{"compound": "PdAg4", "space_group": "Immm", "method": "r2SCAN+rVV10", "remark": "doubtful: it includes the strain energy of another functional's geometry", "formation energy [eV/atom]": -0.04}
{"compound": "In2AsP", "space_group": "P4/nmm", "system": "2 + 2 superlattice", "method": "MACE-MPA-0 (machine-learned potential)", "formation energy [eV/atom]": -0.02}
{"compound": "ZnHfO3 (zinc hafnium oxide)", "space_group": "R3c, No. 161", "method": "DFT-HSE06", "formation energy [eV/atom]": -2.81}
{"compound": "Mg2Zn2SSe3", "space_group": "Cm", "method": "HLE16", "computed band gap [eV]": 3.08}
{"compound": "rock-salt lead sulphide", "method": "r2SCAN+rVV10", "volume [Å³/atom]": 26.2, "observed": "volume = 26.06 Å³/atom (250 K, diffraction)"}
{"compound": "Pb3SnSe4", "space_group": "C2/m", "method": "DFT-HSE06", "computed band gap [eV]": 0.48}
{"compound": "intermetallic RhAl2Cu2", "space_group": "P4/m, No. 83", "system": "1 + 1 superlattice", "method": "DFT (LDA)", "density of states within about 0.4 eV of the Fermi level [states/eV per atom]": 0.381}
{"compound": "BaSrNi2S6 (barium strontium nickel sulfide)", "space_group": "P-6m2, No. 187", "system": "1 + 1 superlattice", "method": "DFT-r2SCAN", "remark": "doubtful: the average over energy may be far from the value at the Fermi level itself, and can even change the other way", "density of states within about 0.4 eV of the Fermi level [states/eV per atom]": 0.370}
{"compound": "V4InGaC2 (vanadium indium gallium carbide)", "space_group": "P-6m2, No. 187", "system": "3 + 3 superlattice", "method": "DFT-r2SCAN", "computed band gap [eV]": 0.00}
{"compound": "Sc2SeSF2", "space_group": "P21/m, No. 11", "system": "4 + 4 superlattice", "method": "DFT-r2SCAN", "computed band gap [eV]": 0.82}
{"compound": "intermetallic CdTiAl2", "space_group": "P4/mmm, No. 123", "method": "DFT-PBEsol", "elastic Debye temperature [K]": 465.2}
{"compound": "RbZnP (rubidium zinc phosphide)", "space_group": "P63/mmc, No. 194", "method": "DFT-HSE06", "mean electron effective mass [m_e]": 0.19}
{"compound": "LaZrScSi (lanthanum zirconium scandium silicide)", "space_group": "C2/m, No. 12", "system": "2 + 2 superlattice", "method": "PET-MAD-S 1.6 (machine-learned potential)", "shear modulus (Hill average) [GPa]": 24.17, "Young's modulus (Hill average) [GPa]": 63.87, "Poisson's ratio (Hill average)": 0.321, "longitudinal speed of sound in a polycrystal [km/s]": 4.268, "transverse speed of sound in a polycrystal [km/s]": 2.191, "elastic Debye temperature [K]": 249.9}
{"compound": "CoPdPt6Si2Ge2", "space_group": "P1, No. 1", "system": "2 + 2 superlattice", "method": "DFT-HSE06", "formation energy [eV/atom]": -0.56}
{"compound": "Ba2Mg4Au2ZnCd", "space_group": "P4mm, No. 99", "system": "2 + 2 superlattice", "method": "DFT-r2SCAN", "formation energy [eV/atom]": -0.42}
{"compound": "HfVS4 (hafnium vanadium sulfide)", "space_group": "P-3m1, No. 164", "method": "DFT (LDA)", "remark": "doubtful: it includes the strain energy of another functional's geometry", "formation energy [eV/atom]": -1.25}
{"compound": "intermetallic Hf2Rh3", "space_group": "I4/mmm, No. 139", "method": "DFT-r2SCAN", "computed band gap [eV]": 0.00}
{"compound": "NaCaSb (sodium calcium antimonide)", "space_group": "F-43m, No. 216", "method": "DFT-r2SCAN", "hole mass (harmonic mean over directions) [m_e]": 1.825}
{"compound": "intermetallic Ca3Zn", "space_group": "P4/mmm, No. 123", "method": "SevenNet-l3i5 (machine-learned potential)", "formation energy [eV/atom]": -0.11}
{"compound": "intermetallic TaTiCo6", "space_group": "I4mm, No. 107", "system": "1 + 1 superlattice", "method": "MACE-MPA-0 (machine-learned potential)", "formation energy [eV/atom]": -0.20}
{"compound": "Sb2S2Te", "system": "nanosheet, two layers, turned 180°, S over S", "method": "DFT-PBEsol", "ionization energy [eV]": 5.67}
{"compound": "intermetallic Co2Cu3Pd3", "space_group": "Pmmm, No. 47", "system": "1 + 1 superlattice", "method": "PBEsol+DMFT", "computed band gap [eV]": 0.00}
{"compound": "intermetallic MoPd3", "space_group": "I4/mmm, No. 139", "method": "EAM (force field)", "shear modulus (Hill average) [GPa]": 31.45, "Young's modulus (Hill average) [GPa]": 88.11, "elastic constant C11 [GPa]": 165.5, "elastic constant C12 [GPa]": 137.6, "elastic constant C13 [GPa]": 139.5, "elastic constant C33 [GPa]": 167.7}
{"compound": "aluminium antimonide", "space_group": "P42/mnm, No. 136", "method": "DFT-HSE06", "median energy of the optical transitions [eV]": 4.348}